Ca1 Cu3 Ti2 (space group P4/mmm, tetragonal) by hybrid DFT (HSE06) (remark: doubtful) -> atomic volume 16.9 Å³/atom
Al1 Cu1 Ga1 Ni1 (space group P4mm, tetragonal) by DFT (r2SCAN) -> atomic volume 12.4 Å³/atom
In2Ga2Sb3As (space group P3m1) by DFT (r2SCAN) -> atomic volume 30.5 Å³/atom
Al2GaB2P5 (space group Cm), +3% uniaxial strain along [010] by DFT (LDA) -> atomic volume 16.4 Å³/atom
Co1 Cu1 Ti2 (space group Imm2, orthorhombic) by HSE12s (remark: doubtful: it relaxed to a cell whose proportions differ from the given one's by over 8%) -> atomic volume 13.7 Å³/atom
C4 Ta1 V2 W1 (space group R3m, rhombohedral) by hybrid DFT (HSE06) -> atomic volume 9.7 Å³/atom
N2 Si1 Zn1 (space group R3m, rhombohedral), pressure: 3 GPa by r2SCAN+D4 -> atomic volume 10.2 Å³/atom
Ag4 Se1 Te1 (space group P4mm, tetragonal) by r2SCAN+D3(BJ) -> atomic volume 24.9 Å³/atom
Al2 As3 B2 N1 (space group C2, monoclinic) by MS1 -> atomic volume 14.8 Å³/atom
In1 Te1 Zr1 (space group P4/nmm, tetragonal) by DFT (PBEsol) -> atomic volume 28.3 Å³/atom
Mg1 O4 Sn3 (space group I4mm, tetragonal) by r2SCAN+rVV10 -> atomic volume 16.8 Å³/atom
Mo2 P3 (space group P$\bar{6}$m2, hexagonal) by rev-vdW-DF2 -> atomic volume 15.6 Å³/atom
Ag1 N2 Ti3 (space group P6$_{3}$/mmc, hexagonal) by DFT (r2SCAN) -> atomic volume 12.2 Å³/atom
F1 H2 K3 (space group P$\bar{3}$m1, trigonal) by DFT (PBEsol) -> atomic volume 20.4 Å³/atom
Ag2 Al8 Rh1 Ti1 (space group P422, tetragonal) by DFT (r2SCAN) -> atomic volume 17.0 Å³/atom
Ge1 Pd4 Si1 (space group P4/mmm, tetragonal) by MS0 -> atomic volume 15.6 Å³/atom
Ga6P2As3Sb (space group P-4m2) by GFN1-xTB (tight binding) -> atomic volume 24.3 Å³/atom
Cu4 Ge1 Hg2 S8 Si1 (space group Pm, monoclinic), +0.5% strain applied along the [100] axis by DFT (r2SCAN) -> atomic volume 19.6 Å³/atom
Ag2 Ga2 S1 Te3 (space group C2, monoclinic), pressure: 1.5 GPa by sX-LDA -> atomic volume 26.7 Å³/atom
Au1 Pd4 (space group Immm, orthorhombic), biaxial ε$_{∥}$ = +1.5%, (010) plane by PET-OMAD-S (machine-learned potential) -> atomic volume 15.1 Å³/atom
BeZn4SeTe4 (space group Imm2), +0.5% biaxial strain in the (100) plane by DFT (PBEsol) -> atomic volume 25.7 Å³/atom
Cd2 Hg1 S5 Zn2 (space group R3m, rhombohedral) by r2SCAN+D3(BJ)+SOC -> atomic volume 22.7 Å³/atom
Ca2 I1 O6 Tl1 (space group R3, rhombohedral) by DFT (PBEsol) -> atomic volume 15.3 Å³/atom
GdCuMnGe2 (space group I-4m2) by HISS -> atomic volume 18.2 Å³/atom
Mg4LaY (space group F-43m) by hybrid DFT (HSE06) -> atomic volume 27.3 Å³/atom
alpha-SnS, biaxial ε$_{∥}$ = -1.2%, (010) plane by vdW-DF-cx (remark: doubtful: it relaxed to a cell whose proportions differ from the given one's by over 8%) -> atomic volume 23.2 Å³/atom; vs measured: unstrained SnS (Pnma): volume 24.54 Å³/atom (diffraction)
ScZn5 (space group F-43m) by PET-OMat-S (machine-learned potential) -> atomic volume 16.4 Å³/atom
B3 CaTe, pressure: 1.5 GPa by DFT (PBEsol) -> atomic volume 41.0 Å³/atom; vs measured: CaTe (Fm-3m) at ambient pressure: volume 31.93 Å³/atom (diffraction)
Ba4 Ge1 S4 Se4 Si1 (space group Pm, monoclinic), -0.75% strain applied along the [010] axis by DFT (r2SCAN) -> atomic volume 29.3 Å³/atom
Al6 Cu2 Pt3 Rh1 (space group I4mm, tetragonal), biaxial ε$_{∥}$ = -1%, (001) plane by N12 -> atomic volume 13.6 Å³/atom
Hf3 O8 Zr1 (space group I$\bar{4}$2m, tetragonal) by DFT (PBEsol) -> atomic volume 10.9 Å³/atom
Ge2 Mg1 Sr1 Zn2 (space group P$\bar{3}$m1, trigonal), biaxial ε$_{∥}$ = -0.8%, (0001) plane by PET-MAD-S 1.6 (machine-learned potential) -> atomic volume 20.6 Å³/atom